## rock-salt ScS (space group Fm$\bar{3}$m)
LDA results
ΔE$_f$: -2.24 eV per atom
experiment: formation enthalpy = -413 kJ/mol (powder, 298 K, mass-loss Knudsen effusion)

## BaHgF$_2$Cl$_2$ (space group R$\bar{3}$m)
PET-MAD-S 1.6+D3(BJ) (machine-learned potential) results
remark: without LO-TO splitting
highest phonon wavenumber at q = 0 (without LO–TO splitting): 335 cm⁻¹

## niobium tin sulfide (NbSnS$_4$) (space group Cmmm)
PW91 results
electronic DOS in a window of about ±0.2 eV centered on the Fermi energy: 0.352 states/eV per atom

## Zn2SSe (space group P3m1)
PBEsol results
harmonic average of the effective mass of holes over crystal directions: 0.306 m_e

## Zn$_4$Te$_3$S (space group Cm), +3% [010] uniaxial strain
PBEsol results
harmonic average of the effective mass of holes over crystal directions: 0.228 m_e
strain energy per atom: 4.466 meV per atom
σ$_{uniaxial}$ (tensile > 0): 1.885 GPa

## SnTaS2Se2 (space group P3m1)
PBE+D3(BJ) results
electronic DOS in a window of about ±0.2 eV centered on the Fermi energy: 0.466 states/eV per atom

## zirconium iron telluride (Zr$_6$FeTe$_2$) (space group P$\bar{6}$2m)
PET-OMat-S (machine-learned potential) results
cell volume per atom: 21.3 Å3/atom

## NbW2 (space group Fmmm), +1.6% biaxial strain in the (001) plane
PBE results
distance from niobium to the furthest atom in its first coordination sphere: 2.829 Å
out-of-plane strain ε$_⊥$ for the (001) orientation: -1.517 %

## TiPtCuAl3 (space group Amm2), at 6 GPa
PET-MAD-S 1.6 (machine-learned potential) results
cell volume per atom: 13.9 Å3/atom

## hcp Pd (space group P63/mmc)
PBE results
electronic DOS in a window of about ±0.2 eV centered on the Fermi energy: 2.421 states/eV per atom
shear modulus (VRH average): 34.85 GPa
Young's modulus (Voigt–Reuss–Hill average): 97.74 GPa
single-crystal elastic constant C11: 223.0 GPa
single-crystal elastic constant C12: 160.2 GPa
single-crystal elastic constant C13: 121.5 GPa
experiment: Pd (Fm-3m): shear modulus = 48.1 GPa (293 K), Young's modulus = 124 GPa (298 K)

## Cu$_2$PBr (space group P$\bar{6}$m2), at 6 GPa
optB88-vdW results
electronic DOS in a window of about ±0.4 eV centered on the Fermi energy: 0.333 states/eV per atom

## Mo$_4$S$_4$SeTe$_3$ (space group Pm), ε$_{biax}$ = +1% in the (001) plane, all other strains zero
r2SCAN+D3(BJ) results
average nearest-neighbor distance ⟨d$_{NN}$⟩: 2.492 Å
shortest Se–neighbor distance in the first coordination shell: 2.547 Å
distance from selenium to the furthest atom in its first coordination sphere: 2.553 Å

## MgZnO2 (space group Cm), +3% uniaxial strain along [001]
PBE results
electron effective mass m*: 0.26 m_e

## ilmenite-type ZnSnO3 (space group R-3)
HSE06 results
remark: doubtful: it includes the strain energy of another functional's geometry
energy relative to the R32 phase: -6.84 meV per atom

## AuAlSSe (space group P3m1)
LDA results
ΔE$_f$: -0.42 eV per atom

## InGa$_2$PAs$_2$ (space group P3m1)
PBE results
single-crystal elastic constant C44: 31.30 GPa
Poisson's ratio ν$_H$ in the Hill approximation: 0.252
Vickers hardness H$_V$ from an empirical formula: 5.290 GPa
polycrystalline P-wave velocity: 4.647 km/s
transverse elastic wave velocity in the polycrystal: 2.677 km/s
Debye characteristic temperature from elastic data: 304.2 K